First-principles data

crystal, space group, system, method, remark, result, experiment
anti-rutile dititanium nitride, -, [100] axis strained uniaxially by +3%, DFT (LDA), -, DOS near E_F (about ±0.2 eV) 0.479 states/eV per atom; total energy per atom referenced to zero strain 6.724 meV/atom; tension-positive uniaxial stress 6.132 GPa, -
NiIr2Si6, "I4/mmm, No. 139", -, PET-OMat-S (machine-learned potential), -, volume per atom 14.8 A^3/atom, -
PbSi4Ge5, I-4m2, -, GFN1-xTB (tight binding), -, volume per atom 24.7 A^3/atom, -
Mn2Fe3Ni7, Fmmm, +1% biaxial strain in the (001) plane, DFT-PBEsol, -, volume per atom 11.0 A^3/atom, -
NbTiSi4, "F222, No. 22", [001] axis strained uniaxially by +0.75%, SevenNet-l3i5 (machine-learned potential), -, volume per atom 14.5 A^3/atom, -
Ga2SeS, P3m1, +2% uniaxial strain along [11-20], PET-OMat-S+D3(BJ) (machine-learned potential), -, volume per atom 23.2 A^3/atom, -
ZrHfN2, P4/mmm, -, DFT-r2SCAN, -, DOS near E_F (about ±0.2 eV) 0.303 states/eV per atom; average electron speed at the Fermi level 10.29 10⁵ m/s, -
SnZrPb2O6, "I4mm, No. 107", under biaxial strain of +0.5% in the (001) plane, DFT-PBE, -, total energy per atom referenced to zero strain 0.409 meV/atom; average in-plane stress (σ_xx + σ_yy)/2 (tensile > 0) 1.144 GPa, -
CdHgZnS3, P3m1, -2% biaxial strain in the (0001) plane, DFT-PBE, -, total energy per atom referenced to zero strain 6.366 meV/atom; average in-plane stress (σ_xx + σ_yy)/2 (tensile > 0) -1.988 GPa, -
Li3Pb, Fm-3m, on the lattice of Li3Ga, MACE-MPA-0 (machine-learned potential), -, G_VRH 19.96 GPa; VRH-averaged elastic modulus E 50.45 GPa; elastic stiffness coefficient c11 46.63 GPa; elastic stiffness coefficient c12 30.14 GPa; elastic stiffness coefficient c44 35.55 GPa; Poisson's ratio (Hill) 0.264, -
CoMnVS4, Imma, -, MACE-MPA-0 (machine-learned potential), -, G_VRH 18.46 GPa; VRH-averaged elastic modulus E 50.99 GPa, -
Sn5C4Ge, "P3m1, No. 156", -, r²SCAN+rVV10, -, volume per atom 18.0 A^3/atom, -
famatinite-type AlGa3As4, -, "+3% strain along [100], no Poisson relaxation", DFT-PBEsol, without LO-TO splitting, highest optical phonon frequency at Γ 339 cm⁻¹, -
indium oxide, "Pbcn, No. 60", under biaxial strain of +1.5% in the (001) plane, SCAN, doubtful, harmonic mean of the directional hole effective masses 2.797 m0, -
bismuth sulfobromide, -, "nanosheet, biaxial strain ε_∥ = +1.5%", PET-OMat-S (machine-learned potential), without LO-TO splitting, highest optical phonon frequency at Γ 233 cm⁻¹, -
Zr3SiO8, "Amm2, No. 38", -, SCAN, -, electron band mass 1.32 m0, -
Au, Fm-3m, -, CHGNet 0.3.0 (machine-learned potential), -, volume per atom 18.1 A^3/atom, volume = 16.96 Å³/atom (diffraction)
Ga3PAs2, P3m1, on the lattice of In3PAs2, DFT-PBEsol, doubtful, elastic stiffness coefficient c44 28.89 GPa; Poisson's ratio (Hill) 0.006; v_L (polycrystal) 3.905 km/s; transverse wave speed c_T in a polycrystalline solid 2.753 km/s; θ_D^el 295.3 K, -
cubic lanthanum aluminate, -, [111] axis strained uniaxially by +1.5%, HSE06@PBE, -, computed band gap 5.13 eV, "unstrained LaAlO3 (perovskite, R-3c): band gap = 5.6 eV"
K2Te, Fm-3m, "+1% biaxial strain in the (110) plane, other dimensions held", DFT-PBE, -, computed E_g (direct) 2.112 eV, -
BiSn2ScO6, "Imm2, No. 44", -, DFT-PBE, -, volume per atom 15.5 A^3/atom, -
1T-HfS2, P-3m1, -, HSE06@PBE, -, computed E_g (direct) 2.776 eV, -
ZrHf2C3, "Fmmm, No. 69", -, DFT-PBE, -, a-axis lattice constant 4.667 Å; lattice parameter b 4.668 Å; length of lattice vector c 14.01 Å; ρ 10.54 g cm⁻³; mean nearest-neighbour distance 2.321 Å, -
CoAgSi2, Pmn21, -, DFT-r2SCAN, -, DOS near E_F (about ±0.2 eV) 0.403 states/eV per atom, -